Simulation summary

compound & space group & system & functional & remark & result & experiment \\
\hline
orthorhombic ordered CsSnBr$_{1.5}$I$_{1.5}$ & Pmmm & - & DFT (r2SCAN) & - & calculated direct gap E$_g$,dir 0.561 eV & CsSnBr1.5I1.5 (alloy, Pm-3m): band gap = 1.56 eV (diffuse reflectance) \\
rhombohedral ordered Mg$_{0.5}$Cd$_{0.5}$Se & R3m & +0.5% biaxial strain parallel to (10$\bar{1}$0) & DFT-PBEsol & - & strain energy 0.273 meV atom⁻¹; average in-plane stress (tensile positive) 0.332 GPa & - \\
β-Si$_3$N$_4$ & - & +2.25% biaxial strain in (11$\bar{2}$0), no Poisson relaxation & PBE0@PBE & - & calculated direct gap E$_g$,dir 6.442 eV & unstrained Si3N4 (γ, spinel, Fd-3m): band gap = 5.05 eV (direct) \\
orthorhombic Al2 In1 P3 & Pmm2 & +3% axial strain along [010] at fixed cross-section & GFN1-xTB (tight binding) & - & strain energy 7.244 meV atom⁻¹; tension-positive uniaxial stress 3.310 GPa & - \\
L10 CuNi & - & [100] axis strained uniaxially by +2% & MEAM (force field) & - & mean atomic volume 11.4 Å³/atom & - \\
monoclinic Ga1 Mn3 & Pm & - & DFT-PBEsol & - & mean atomic volume 11.7 Å³/atom & - \\
TaSi3C4 & P3m1 & - & revPBE & - & N(E) within ~0.4 eV of E$_F$ 0.152 states/eV per atom & - \\
tetragonal ordered Zn$_{0.25}$Cd$_{0.75}$Se & I$\bar{4}$2m & - & PBE+D3(BJ) & without LO-TO splitting & top zone-centre optical mode 195 cm⁻¹ & - \\
orthorhombic As1 F8 Ta1 & Cmmm & 0.5 GPa & optB88-vdW & doubtful & directional harmonic mean hole mass ⟨1/m$_h$*⟩⁻¹ 2.734 m_e & - \\
orthorhombic Ag1 Co1 V1 & Imm2 & -1.5% biaxial strain parallel to (001) & DFT-PBE & doubtful & mean atomic volume 13.9 Å³/atom & - \\
rhombohedral C1 Mo1 N1 Ti1 & R3m & - & MACE-MPA-0 (machine-learned potential) & - & VRH shear modulus G 102.1 GPa; Young's modulus E in the Hill approximation 270.0 GPa; elastic stiffness constant C$_{11}$ 425.6 GPa; elastic stiffness constant C$_{12}$ 226.2 GPa; elastic stiffness constant C$_{13}$ 161.1 GPa; elastic stiffness constant C$_{33}$ 356.0 GPa & - \\
Ti3CN2 & P-3m1 & +3% shear strain between [0001] and [11-20] & DFT-PBE & - & N(E) within ~0.2 eV of E$_F$ 0.390 states/eV per atom; strain energy 5.506 meV atom⁻¹; shear stress 5.990 GPa & - \\
orthorhombic O6 Pt3 Zn1 & Cmmm & - & DFT (r2SCAN) & - & electron effective mass 1.63 m_e & - \\
monoclinic In1 O7 Si2 Y1 & C2 & - & DFT-PBE & doubtful & directional harmonic mean hole mass ⟨1/m$_h$*⟩⁻¹ 2.562 m_e & - \\
Mn3SnN & R-3m & at 12 GPa & DFT-PBE & - & mean atomic volume 11.2 Å³/atom & - \\
LaScAl2O6 & Imm2 & at 4.5 GPa & PBE0 & - & calculated bandgap energy 6.25 eV & - \\
trigonal ordered W$_{0.5}$Mo$_{0.5}$Se$_{1.75}$Te$_{0.25}$ & P3m1 & - & GFN1-xTB (tight binding) & - & directional harmonic mean hole mass ⟨1/m$_h$*⟩⁻¹ 0.760 m_e; VRH shear modulus G 36.76 GPa; Young's modulus E in the Hill approximation 89.76 GPa; elastic stiffness constant C$_{11}$ 159.9 GPa; elastic stiffness constant C$_{12}$ 17.04 GPa & - \\
TaZrCN & P3m1 & +1.2% uniaxial strain along [1-100] & DFT-PBEsol & - & N(E) within ~0.2 eV of E$_F$ 0.721 states/eV per atom; Fermi velocity averaged over the Fermi surface 2.962 10⁵ m/s; strain energy 1.977 meV atom⁻¹; tension-positive uniaxial stress 4.875 GPa & - \\
Sr2HfPbO6 & C2/m & - & HSE06@PBE & - & calculated direct gap E$_g$,dir 3.963 eV & - \\
Ni4GeSi3 & Pm & -0.75% uniaxial strain along [001] & DFT (LDA) & - & longest Ni–X distance (X = first-shell neighbor) 2.717 angstrom; average lateral strain 0.236 % & - \\
rhombohedral As1 Li2 O6 Ta1 & R3 & +1.2% biaxial strain parallel to (0001) & HSE06@PBE & - & calculated direct gap E$_g$,dir 4.725 eV & - \\
hexagonal BN & - & [11$\bar{2}$0]–[1$\bar{1}$00] shear strain: +1.5% & DFT-PBE & - & electron effective mass 0.53 m_e & - \\
rhombohedral C4 Ge1 Pb5 & R3m & 6 GPa & TPSS & - & N(E) within ~0.2 eV of E$_F$ 0.192 states/eV per atom & - \\
rhombohedral Ga2 Ge1 S4 & R$\bar{3}$m & 4 GPa & DFT (LDA) & - & N(E) within ~0.2 eV of E$_F$ 0.169 states/eV per atom & - \\
orthorhombic C2 Ge1 O6 & C222 & - & DFT (LDA) & - & electron effective mass 0.77 m_e & - \\
trigonal Bi1 Ge2 In1 Te5 & P3m1 & - & optB86b-vdW & - & calculated bandgap energy 0.17 eV & - \\
ordered Sn$_{0.5}$Ge$_{0.5}$Se$_{0.5}$Te$_{0.5}$ & - & 2D sheet, +3% uniaxial strain along the shortest lattice vector & HSE06@PBE & doubtful & electron affinity (EA) 3.86 eV & - \\
tetragonal ordered Sc$_{0.6}$Ga$_{0.4}$N & I4/mmm & +1% biaxial strain parallel to (100) & DFT-PBEsol & - & strain energy 3.002 meV atom⁻¹; average in-plane stress (tensile positive) 4.709 GPa & - \\
monoclinic Hf2 N5 Nb1 W2 & Cm & - & PET-OMat-S (machine-learned potential) & - & mean atomic volume 11.1 Å³/atom & - \\
tetragonal Co1 Fe2 Ni2 & I4mm & - & AM05 & doubtful: it includes the strain energy of another functional's geometry & formation enthalpy 0.02 eV atom⁻¹ & - \\
rhombohedral Cd1 Mn1 Te2 & R3m & - & DFT-PBE & not the ground state & a 4.599 angstrom; lattice parameter c 22.29 angstrom; density 5.155 g cm⁻³; mean nearest-neighbour (NN) spacing 2.771 angstrom; minimum pair distance r$_{min}$ around Cd sites 2.851 angstrom & - \\
monoclinic ordered SnS$_{0.25}$Se$_{0.25}$Te$_{0.5}$ & Pm & +0.8% biaxial strain parallel to (001) & DFT (r2SCAN) & - & strain energy 0.519 meV atom⁻¹; average in-plane stress (tensile positive) 0.339 GPa & - \\